Simulation summary

- triclinic NaC<sub>4</sub>N<sub>3</sub> (P-1), boron substituting for carbon (site 2 of 4), 12.5% B doping: HSE06 (remark: doubtful: the moment doesn't fit the electron count, so bands are partly filled on this k-mesh) theoretical widest band gap in the vicinity of the Fermi level 2.570 eV, theoretical E<sub>LUMO</sub> − E<sub>HOMO</sub> 0.000 eV, net spin magnetic moment per cell 0.641 μ_B, largest single-site spin moment (m<sub>max</sub>) 0.192 μ_B
- hexagonal RbLiCrO<sub>4</sub> (P6<sub>3</sub>), sulfur substituting for oxygen (5-fold site), on 1 of 24 sublattice sites: OFR2 theoretical widest band gap in the vicinity of the Fermi level 2.249 eV, theoretical E<sub>LUMO</sub> − E<sub>HOMO</sub> 2.249 eV
- trigonal HgZn<sub>5</sub>Se<sub>3</sub>Te<sub>3</sub> (P3m1), neutral missing selenium atom (site 3 of 3), supercell of 36 atoms: HSE06 theoretical widest band gap in the vicinity of the Fermi level 1.014 eV, theoretical E<sub>LUMO</sub> − E<sub>HOMO</sub> 1.014 eV
- triclinic AlSeO<sub>4</sub>F (P-1), neutral antisite aluminum on the selenium sublattice, supercell of 28 atoms: HISS theoretical widest band gap in the vicinity of the Fermi level 2.384 eV, theoretical E<sub>LUMO</sub> − E<sub>HOMO</sub> 1.984 eV, net spin magnetic moment per cell 3 μ_B, largest single-site spin moment (m<sub>max</sub>) 0.763 μ_B
- monoclinic ordered In<sub>0.5</sub>Al<sub>0.5</sub>P<sub>0.375</sub>As<sub>0.625</sub> (Cm), neutral antisite arsenic on the phosphorus sublattice (next to 3 Al and 1 In), supercell of 32 atoms: HSE06 theoretical widest band gap in the vicinity of the Fermi level 1.661 eV, theoretical E<sub>LUMO</sub> − E<sub>HOMO</sub> 1.661 eV
- ordered GaTe<sub>0.5</sub>Se<sub>0.25</sub>S<sub>0.25</sub>, neutral missing gallium atom (site 7 of 8) in a sheet, supercell of 32 atoms: HSE06 (remark: doubtful) theoretical widest band gap in the vicinity of the Fermi level 0.719 eV, net spin magnetic moment per cell 0.000 μ_B, largest single-site spin moment (m<sub>max</sub>) 0.000 μ_B
- monoclinic ZrSe<sub>2</sub>Br<sub>2</sub> (C2/m), neutral selenium self-interstitial, supercell of 30 atoms: evGW@r2SCAN theoretical widest band gap in the vicinity of the Fermi level 2.393 eV, theoretical E<sub>LUMO</sub> − E<sub>HOMO</sub> 2.393 eV
- monoclinic Sn<sub>3</sub>O<sub>4</sub> (P2<sub>1</sub>/c): PBEsol theoretical widest band gap in the vicinity of the Fermi level 1.700 eV, theoretical E<sub>LUMO</sub> − E<sub>HOMO</sub> 1.700 eV [observed: Sn3O4 (P21/c): band gap 2.46 eV (powder, nanostructure, UV-vis diffuse reflectance)]
- rhombohedral Cd<sub>6</sub>ZnS<sub>4</sub>Se<sub>3</sub> (R3m), neutral missing cadmium atom (site 4 of 6), supercell of 42 atoms: rVV10 (remark: doubtful: the moment doesn't fit the electron count, so bands are partly filled on this k-mesh) theoretical widest band gap in the vicinity of the Fermi level 0.403 eV, theoretical E<sub>LUMO</sub> − E<sub>HOMO</sub> 0.000 eV
- orthorhombic UMnO<sub>4</sub> (Imma): HSE06 (remark: doubtful) theoretical widest band gap in the vicinity of the Fermi level 1.079 eV
- triclinic BaCu<sub>2</sub>Sb<sub>2</sub>Se<sub>6</sub> (P-1), neutral missing selenium atom (next to 1 Cu and 2 Sb), supercell of 33 atoms: r2SCAN theoretical widest band gap in the vicinity of the Fermi level 0.671 eV, theoretical E<sub>LUMO</sub> − E<sub>HOMO</sub> 0.671 eV
- InGa3Al2N6 (P2), neutral In-on-Ga antisite (site 1 of 2), 24-atom cell: HSE06 theoretical widest band gap in the vicinity of the Fermi level 2.895 eV, theoretical E<sub>LUMO</sub> − E<sub>HOMO</sub> 2.895 eV
- rhombohedral Cd<sub>5</sub>HgTe<sub>6</sub> (R3), neutral missing tellurium atom (site 4 of 4), supercell of 24 atoms: WC theoretical widest band gap in the vicinity of the Fermi level 0.737 eV, theoretical E<sub>LUMO</sub> − E<sub>HOMO</sub> 0.737 eV
- tetragonal scheelite BiVO<sub>4</sub>, yttrium substituting for vanadium, 25% Y doping: PBEsol (remark: doubtful: two programs disagree under PBEsol) theoretical widest band gap in the vicinity of the Fermi level 1.028 eV
- monoclinic YScInN<sub>3</sub> (C2), lead substituting for indium (site 1 of 2), on 1 of 6 sublattice sites: DD-r2SCANH (remark: doubtful: a hybrid seldom loses a moment, so this one has probably kept a false state from its start) theoretical widest band gap in the vicinity of the Fermi level 1.238 eV, theoretical E<sub>LUMO</sub> − E<sub>HOMO</sub> 0.000 eV, net spin magnetic moment per cell 0.000 μ_B, largest single-site spin moment (m<sub>max</sub>) 0.000 μ_B
- tetragonal RaCdSbF (P4/nmm), neutral missing cadmium atom, supercell of 32 atoms: r2SCAN theoretical widest band gap in the vicinity of the Fermi level 0.731 eV, theoretical E<sub>LUMO</sub> − E<sub>HOMO</sub> 0.000 eV
- α-cristobalite SiO<sub>2</sub> (P4<sub>1</sub>2<sub>1</sub>2), platinum substituting for silicon, on 1 of 8 sublattice sites: HISS theoretical widest band gap in the vicinity of the Fermi level 3.375 eV, theoretical E<sub>LUMO</sub> − E<sub>HOMO</sub> 2.382 eV, net spin magnetic moment per cell 2 μ_B, largest single-site spin moment (m<sub>max</sub>) 0.946 μ_B [observed: undoped SiO2 (phase not stated): band gap 9.0 eV (300 K)]
- triclinic Ga<sub>7</sub>NP<sub>2</sub>As<sub>4</sub> (P1): HSE06 theoretical widest band gap in the vicinity of the Fermi level 0.932 eV, theoretical E<sub>LUMO</sub> − E<sub>HOMO</sub> 0.932 eV
- tetragonal Pb<sub>3</sub>O<sub>4</sub> (P4<sub>2</sub>/mbc), antimony substituting for lead (6-fold site), on 1 of 12 sublattice sites: WC theoretical widest band gap in the vicinity of the Fermi level 0.750 eV, theoretical E<sub>LUMO</sub> − E<sub>HOMO</sub> 0.000 eV [observed: undoped Pb3O4 (red lead, P42/mbc): band gap 2.14 eV]
- ZnInAlTe4 (I-4), Pb substituting for In, 1 in 8: r2SCAN+rVV10 (remark: doubtful: the moment doesn't fit the electron count, so bands are partly filled on this k-mesh) theoretical widest band gap in the vicinity of the Fermi level 0.704 eV, theoretical E<sub>LUMO</sub> − E<sub>HOMO</sub> 0.000 eV
- trigonal ZrSn<sub>3</sub>S<sub>8</sub> (P3m1), aluminum substituting for tin (site 1 of 3), on 1 of 9 sublattice sites: rVV10 theoretical widest band gap in the vicinity of the Fermi level 0.478 eV, theoretical E<sub>LUMO</sub> − E<sub>HOMO</sub> 0.000 eV
- BiSeBr, sheet: PBEsol theoretical widest band gap in the vicinity of the Fermi level 1.538 eV, theoretical E<sub>LUMO</sub> − E<sub>HOMO</sub> 1.538 eV
- hexagonal La<sub>2</sub>O<sub>3</sub> (P-3m1), lead substituting for lanthanum, on 1 of 18 sublattice sites: HSE06 theoretical widest band gap in the vicinity of the Fermi level 3.207 eV, theoretical E<sub>LUMO</sub> − E<sub>HOMO</sub> 1.205 eV, net spin magnetic moment per cell 1 μ_B, largest single-site spin moment (m<sub>max</sub>) 0.168 μ_B [observed: undoped La2O3 (P-3m1): band gap 5.4 eV (single crystal, optical absorption edge)]
- rhombohedral YHBrI (R3m), neutral yttrium self-interstitial, supercell of 28 atoms: DD-r2SCANH theoretical widest band gap in the vicinity of the Fermi level 2.629 eV, theoretical E<sub>LUMO</sub> − E<sub>HOMO</sub> 1.287 eV, net spin magnetic moment per cell 3 μ_B, largest single-site spin moment (m<sub>max</sub>) 0.762 μ_B